Compound & Space group & Method & Average volume per atom [Å³/atom] & observed \\
\hline
TiIr₈ & I4/mmm & DFT-r2SCAN & 14.3 & - \\
K₃Bi₅(PO₄)₆ & C2/c & DFT-r2SCAN & 13.9 & - \\
Sc2CrAl3 & R-3m & DFT-r2SCAN & 17.9 & - \\
weberite Na₂CuGaF₇ & - & DFT-r2SCAN & 12.2 & - \\
Y₄MgAg₂Zn & R3̄m & DFT-r2SCAN & 24.4 & - \\
BiAuOS & C2/m & DFT-r2SCAN & 18.7 & - \\
Ca₂FePtO₆ & P2₁/c & r²SCAN+U & 11.4 & - \\
La₄RuGe & C2/c & DFT-r2SCAN & 29.7 & - \\
YScSbSe & R3m & r²SCAN+rVV10 & 24.8 & - \\
α-AgI₃O₈ & - & DFT-r2SCAN & 16.4 & volume = 16.11 Å³/atom (293 K, diffraction) \\
Mn₃Sc₃Se₈ & R3̄m & DFT-r2SCAN & 24.0 & - \\
cubic perovskite PrAlO₃ & - & DFT-r2SCAN & 10.7 & PrAlO3 (R-3c): volume = 10.78 Å³/atom (diffraction) \\
Ba₂CdZnO₂Te₂ & P3m1 & r²SCAN+rVV10 & 26.6 & - \\
Ti₂Pd₉Pt & P4/mmm & DFT-r2SCAN & 14.9 & - \\
Ba₄Pd₂Al₃ & C2/m & DFT-r2SCAN & 31.4 & - \\
Ca₂SnRuO₆ & P2₁/c & DFT-r2SCAN & 11.9 & - \\
Fr₂CrSe₂ & Ibam & r²SCAN+rVV10 & 37.0 & - \\
ErPdAl & Pnma & DFT-r2SCAN & 19.2 & - \\
MgHf₂Zn₆ & P6/mmm & DFT-r2SCAN & 16.5 & - \\
Sr₂N₂F & C2/c & DFT-r2SCAN & 17.9 & - \\
MnFeRh₆ & P4/mmm & DFT-r2SCAN & 13.6 & - \\
NaBi₂RhO₆ & R3 & DFT-r2SCAN & 13.6 & - \\
KLaIn₂Br₆ & R3 & r²SCAN+rVV10 & 37.5 & - \\
Li2CeCu2S4 & C2/m & DFT-r2SCAN & 18.9 & - \\